Task: estimate the optPBE-vdW result for InCuPtMg (No. 216).
Answer: softest optical mode frequency at q = 0 (negative if unstable) 81.79 1/cm

Task: estimate the r²SCAN+rVV10 result for CdZnIn4O8 (R3m) (+1.6% biaxial strain in the (0001) plane).
Answer: ΔE vs. the undeformed cell 5.363 meV atom⁻¹ and average in-plane stress (tensile positive) 4.045 GPa

Q: What does optB88-vdW give for Ba3Sr4O7 (Immm) (-2.4% uniaxial strain along [001])?
A: The volume is 19 Å3/atom.

Task: estimate the rVV10 result for ZnSn₃O₄ (No. 38) (remark: without LO-TO splitting).
Answer: highest-frequency Γ mode without LO–TO splitting 482 1/cm

Task: estimate the TM result for AlGa₂AgY (No. 119).
Answer: density of states N(E) averaged over approximately E_F ± 0.2 eV 0.211 states/eV per atom

Task: estimate the r2SCAN result for Al3InP4 (Cm).
Answer: bulk modulus B_0 85 GPa

Task: estimate the r2SCAN result for Ga₂ScZr₆N₃ (No. 12).
Answer: ΔE_f -1.1 eV atom⁻¹

Q: What does SevenNet-l3i5 (machine-learned potential) give for Al₃PBi₂ (No. 156)?
A: The elastic stiffness constant C44 is 15.39 GPa, the polycrystalline Poisson's ratio ν (Hill average) is 0.355, the longitudinal acoustic velocity (polycrystalline average) is 3.601 km s⁻¹, the S-wave velocity of the polycrystalline material is 1.709 km s⁻¹ and the θ_D^el is 187.7 K.

Task: estimate the LDA result for NiPdIn₂ (No. 123) ([001], [100] shear strain component = +4.5%) (remark: without LO-TO splitting).
Answer: highest-frequency Γ mode without LO–TO splitting 211 1/cm

Q: What does LDA give for SnCdNa₂SeS₃ (No. 1)?
A: The electron effective mass is 0.25 mₑ.

Q: What does r2SCAN give for ordered Si₀.₅Ge₀.₅ (No. 4) (ε_[100] = -1%, uniaxial)?
A: The static dielectric constant ε_0 is 22.

Q: What does r2SCAN give for CrNaCsCl₆ (No. 149) (lattice fixed to that of CsNaMoCl₆)?
A: The total magnetic moment per atom is 0.2 μ_B/atom.

Task: estimate the r2SCAN result for ordered Mg₀.₂Zn₀.₈S (No. 160).
Answer: softest optical mode frequency at q = 0 (negative if unstable) 45.05 1/cm, directionally averaged lattice thermal conductivity κ_L at room temperature 18.57 W/(m·K), in-plane (⊥ c) lattice thermal conductivity at room temperature 21.04 W/(m·K) and orientation-averaged phonon thermal conductivity at room temperature for isotopically pure material 19.52 W/(m·K)

Q: What does MS0 give for AlInMgO₄ (No. 160) (ε_[0001] = +3%, uniaxial)?
A: The ΔE vs. the undeformed cell is 6.484 meV atom⁻¹ and the uniaxial stress σ (positive in tension) is 6.221 GPa.

Task: estimate the HSE06+D3(BJ) result for gray selenium (biaxially strained by +1.5% in the (0001) plane).
Answer: calculated energy band gap 1.7 eV
When unstrained Se (hexagonal (grey, metallic), P3121) is measured, the band gap is 1.79 eV (300 K).

Task: estimate the r2SCAN result for Al₃Au₅ (No. 123).
Answer: density of states N(E) averaged over approximately E_F ± 0.2 eV 0.247 states/eV per atom

Task: estimate the PBEsol result for SnPt₂Zr₂Si (No. 160).
Answer: static dielectric constant ε_0 21

Task: estimate the r2SCAN result for InAlO3 (R3m) (-1.2% biaxial strain in the (11-20) plane).
Answer: ΔE vs. the undeformed cell 3.494 meV atom⁻¹ and average in-plane stress (tensile positive) -3.936 GPa

Q: What does r2SCAN give for Au₂ScMgSi₂ (No. 187)?
A: The volume is 17 Å3/atom.

Task: estimate the PET-OMAD-S (machine-learned potential) result for gallium oxide (No. 160).
Answer: volume 10 Å3/atom
As measured, Ga2O3 (C2/m) has a volume of 10.44 Å³/atom (273 K, diffraction).

Q: What does DD-r²SCANH give for NaBa2AgBr6 (R3)?
A: The calculated minimum direct energy gap is 5.941 eV.

Task: estimate the r²SCAN+D3(BJ)+SOC result for 1T-hafnium diselenide (biaxially strained by -1.2% in the (0001) plane).
Answer: volume 25 Å3/atom

Q: What does r²SCAN+D3(BJ) give for gallium(II) sulfide (No. 160)?
A: The crystal density is 3.945 g/cc, the mean nearest-neighbor separation is 2.326 Å, the a is 3.576 Å, the c-axis lattice parameter is 23.21 Å and the mean bond length between the S site and its 3 nearest neighbours is 2.326 Å.
In experiments on it, a = 3.601, c = 23.38 Å (3-layer polytype, powder, X-ray diffraction). In experiments on GaS (hexagonal, P63/mmc), the density is 3.75 g/cm³.

Q: What does HSE06 give for TaZr3CN3 (Pmm2) (on the lattice of HfZr3CN3)?
A: The calculated energy band gap is 0.0 eV.

Task: estimate the PBEsol result for beryllium oxide (No. 225).
Answer: volume 6 Å3/atom
As measured, BeO (P63mc) has a volume of 6.90 Å³/atom (diffraction).

Task: estimate the WC result for IrRbS₂ (No. 160).
Answer: electron effective mass 0.41 mₑ

Q: What does PBEsol give for SnLu₄C₂Sb (No. 187)?
A: The softest optical mode frequency at q = 0 (negative if unstable) is 40.74 1/cm.

Task: estimate the HISS result for AlRhTi (No. 194).
Answer: softest optical mode frequency at q = 0 (negative if unstable) -29.78 1/cm

Q: What does PBEsol give for BiSrBaBr (No. 166)?
A: The directionally averaged hole effective mass (harmonic mean) is 2.187 mₑ, the G_VRH is 10.57 GPa, the Young's modulus (Voigt–Reuss–Hill average) is 27.99 GPa, the elastic stiffness constant C11 is 40.85 GPa, the elastic stiffness constant C12 is 23.65 GPa and the elastic stiffness constant C13 is 20.15 GPa.

Task: estimate the vdW-DF-cx result for Cs₄HCl₂Br (No. 10) (remark: doubtful).
Answer: directionally averaged hole effective mass (harmonic mean) 3.506 mₑ

Q: What does r2SCAN give for MnSc2O (R3m)?
A: The ΔE_f is -1.5 eV atom⁻¹.

Q: What does LDA give for ZnAgSrBa (No. 160)?
A: The ΔE_f is -0.1 eV atom⁻¹.